Computed values

## Pt2BeSi (Fm-3m)
r²SCAN results
volume: 12.8 Å³/atom

## monoclinic SiGeO4 (P2_1/c), (001)-plane biaxial strain: +0.75%
GGA-PBEsol results
calculated smallest direct gap: 2.776 eV

## tetragonal TaO2F (P4_2/mmc), (100)-plane biaxial strain: -0.8%
HSE06@PBE results
calculated band gap: 3.96 eV
expt.: unstrained TaO2F (perovskite-type with empty A site, Pm-3m): band gap 4.1 eV (powder, diffuse reflectance)

## wurtzite CdO (P6_3mc), (11-20)-plane biaxial strain: +1%
PET-OMat-S (machine-learned potential) results
lowest optical phonon at the zone centre (negative if imaginary): 62.42 cm⁻¹

## BaMgAsF (P4/nmm)
r²SCAN results
calculated smallest direct gap: 1.952 eV

## tetragonal lutetium niobium oxide LuNbO4 (P-4m2)
GGA-PBEsol results
energy of formation: -3.16 eV/atom

## tetragonal sodium iron arsenide NaFeAs (P4/nmm), (001)-plane biaxial strain: -1.2%
optB88-vdW results
volume: 17.2 Å³/atom

## ZrPtS2Se2, 2D slab, under an in-plane biaxial strain of +1.6%
GGA-PBE results
energy relative to the unstrained cell: 4.528 meV/atom
mean in-plane stress, positive in tension: 1.201 N/m

## Ga-I
r²SCAN+rVV10 results
volume: 18.9 Å³/atom
expt.: volume 19.47 Å³/atom (diffraction)

## InGaSb2 (P3m1)
r²SCAN results
remark: doubtful: it includes the strain energy of another functional's geometry
energy of formation: -0.21 eV/atom

## Ti2GeO6 (C222)
SevenNet-l3i5 (machine-learned potential) results
remark: without LO-TO splitting
top optical phonon: 970 cm-1

## tetragonal barium strontium hafnium oxide BaSrHf2O6 (P4/mmm), (110)-plane biaxial strain: -1.5%
GGA-PBEsol results
lattice constant a: 4.116 Å
lattice constant c: 8.125 Å
density: 8.182 g/cm³
mean distance to the nearest neighbour: 2.203 Å
shortest distance from Ba to its first shell of neighbours: 2.873 Å
longest distance from Ba to its first shell of neighbours: 2.947 Å